crystal; symmetry; system; functional; remark; result; experimental value
fluorite calcium difluoride; -; -; PBE+D3; -; calculated band-gap energy 7.28 eV; band gap = 12.0 eV
spinel CuRh2S4; Fd-3m; -; revPBE; -; unit cell dimension a 9.932 Å; a = 9.79 Å (spinel)
Mn2Al3Si3O11(OH)3; P21/m; -; optB88-vdW; -; K0 137 GPa; -
O3-lithium cobalt dioxide; -; -; rev-vdW-DF2; -; "second-order elastic constant C33 224 GPa; second-order elastic constant C44 61.4 GPa; second-order elastic constant C66 127 GPa"; -
jeppeite (potassium hexatitanate); -; -; HSEsol; -; volume 12.3 A^3/atom; volume = 12.73 Å³/atom (diffraction)
HgCl₂ (corrosive sublimate); Pnma, No. 62; on the r2SCAN+rVV10 structure; G₀W₀@r2SCAN, plus r2SCAN's shift by spin-orbit coupling; -; calculated min. direct gap 5.17 eV; band gap = 4.4 eV
rocksalt potassium iodide; -; -; rVV10; -; K0 14 GPa; bulk modulus = 11.9 GPa
FeB-type titanium monoboride; -; -; DFT-HSE06; -; "unit cell dimension a 6.075 Å; lattice parameter b 3.033 Å; lattice constant c 4.538 Å"; a = 6.12, b = 3.06, c = 4.56 Å (diffraction, on the paper's own axes)
Sr₂Nb₂O₇ (strontium pyroniobate); Cmc2₁, No. 36; -; DFT-HSE06; -; calculated min. direct gap 4.41 eV; band gap = 3.9 eV (layered perovskite)
L12 NbRh₃; -; -; RPBE; -; "isotropic shear modulus 142 GPa; polycrystalline Young's modulus E 355 GPa; effective isotropic Poisson ratio 0.251; second-order elastic constant C11 379 GPa; second-order elastic constant C12 167 GPa; second-order elastic constant C13 167 GPa"; -
BaMnF₄ (barium manganese tetrafluoride); Cmc2₁, No. 36; -; BLYP; in its own antiferromagnetic order; net magnetic moment μ 0.00 μB per atom; -
Tl2Hg3Te4; C2/c; -; r2SCAN-L; -; "unit cell dimension a 13.134 Å; lattice parameter b 7.461 Å; lattice constant c 14.316 Å; crystallographic angle β 117.13 degrees"; -